Simulation summary

Q: What does r2SCAN give for a (101) slab of Al4ZnNi in P4/mmm (spin-paired calculation)?
A: The workfunction is 4.15 eV.

Task: estimate the r2SCAN result for K3Ca2Mo2O12As in C2/c.
Answer: calculated density 3.26 g/cm³, formation energy ΔE_cp relative to the most competing phases 5 meV/atom and E_coh per atom 5.17 eV/atom

Q: What does r2SCAN give for a (120) slab of Ti2La3Ge2Si2N11 in Pba2 (remark: may be polar)?
A: The surface formation energy is 1.74 J/m².

Q: What does r2SCAN give for a (11-22) slab of Ti6ON in P-31c?
A: The surface formation energy is 2.01 J/m².

Task: estimate the linear response in r2SCAN result for TiScLi2B6 in P3m1.
Answer: electron-phonon coupling constant 0.35

Q: What does HSE06 give for Pd3Rb2Te4 in Fmmm (temperature: 300)?
A: The lattice part of the thermal conductivity parallel to c at 300 K (Boltzmann transport theory, HSE06 hybrid DFT) is 0.18 W m⁻¹ K⁻¹.

Task: estimate the r2SCAN+rVV10 result for NiBaC2 in P4_1.
Answer: total magnetic moment per atom 0.00 μB/atom

Q: What does the Boltzmann equation for a metal (on r2SCAN's electron-phonon coupling, with PBEsol's spin-orbit correction) give for ThB4 in P4/mbm (spin-orbit: if heavy)?
A: The intrinsic (phonon-limited) resistivity ρ_e-ph at T = 300 K (r²SCAN plus SOC correction, if any) is 10.17 uOhm cm, the lowest principal value of ρ_e-ph at 300 K from r2SCAN with any correction for spin-orbit interaction is 6.55 uOhm cm, the ρ_max/ρ_min over directions (r2SCAN, SOC-corrected where applicable) is 2.15, the electronic mean free path ℓ at T = 300 K from r²SCAN, with any spin–orbit coupling correction included is 15.7 nm, the r2SCAN Drude scattering time τ of electrons at 300 K, including any SOC correction is 20.3 fs and the ρ(300 K) for 8 nm × 8 nm wire (r2SCAN, SOC-corrected where applicable) is 15.0 uOhm cm.

Q: What does PBEsol give for Mg5Si3 in I4/mcm?
A: The total magnetic moment per atom is 0.00 μB/atom.

Task: estimate the r2SCAN result for Ti4ZrC5 in I4/m.
Answer: total magnetic moment per atom 0.00 μB/atom

Task: estimate the r2SCAN result for SiO2 in I-42d.
Answer: bulk modulus B_0 201 GPa
When SiO2 (amorphous, fused silica) is measured, the bulk modulus is 37 GPa (approximate value).

Q: What does r2SCAN+rVV10 give for chalcopyrite MgSiN2 in I-42d?
A: The calculated bandgap is 4.01 eV.
Experiment gives MgSiN2 (wurtzite-type superstructure, orthorhombic, Pna21) a band gap of 5.6 eV (powder, X-ray absorption and emission spectroscopy).

Task: estimate the r2SCAN result for KSbTe2 in Fd-3m.
Answer: enthalpy of formation -0.59 eV/atom

Task: estimate the r2SCAN result for the (100) surface of cubic perovskite SrNbO3 in Pm-3m (another cut).
Answer: workfunction 2.50 eV

Task: estimate the r2SCAN, Reuss's bound at 300 K result for B-Ta2O5.
Answer: r2SCAN-calculated K_Reuss at 300 K 127.5 GPa

Task: estimate the r2SCAN+rVV10 result for VCuAgCsTe4 in Pna2_1 (temperature: 300).
Answer: r2SCAN BTE lattice thermal conductivity along c at 300 K 0.48 W m⁻¹ K⁻¹

Task: estimate the fully quasi-harmonic phonons in HSE06 (with r2SCAN's k-mesh correction) result for CaB2C14 in Fmm2.
Answer: average linear thermal expansion coefficient at 300 K (HSE06, full QHA) 3.6 ppm/K

Q: What does r2SCAN give for La4O4Se2S in Amm2?
A: The total magnetic moment per atom is 0.00 μB/atom.

Q: What does r2SCAN give for GaGe2Si4As in I-4?
A: The enthalpy of formation is 0.01 eV/atom.

Q: What does r2SCAN give for Ta13HfC7 in P3?
A: The calculated density is 14.82 g/cm³, the formation energy ΔE_cp relative to the most competing phases is 6 meV/atom, the E_coh per atom is 8.47 eV/atom and the N(E_F) is 0.14 per eV per atom.

Q: What does r2SCAN+rVV10 give for BiAl2P in I-42d?
A: The G is 37 GPa and the elastic modulus is 94 GPa.

Task: estimate the HSE06 result for Nb12WO33 in C2.
Answer: total magnetic moment per atom 0.00 μB/atom

Q: What does phonons at Γ and the response to a field (r2SCAN+rVV10) give for Tl2SeS in P4/mbm (temperature: 300, bands: hse06, carriers: electrons, doping: 19)?
A: The effective polar-optical-phonon (POP) energy is 14 meV.

Task: estimate the r2SCAN+U result for V2SnTi4O15 in C2/c.
Answer: G 92 GPa and elastic modulus 234 GPa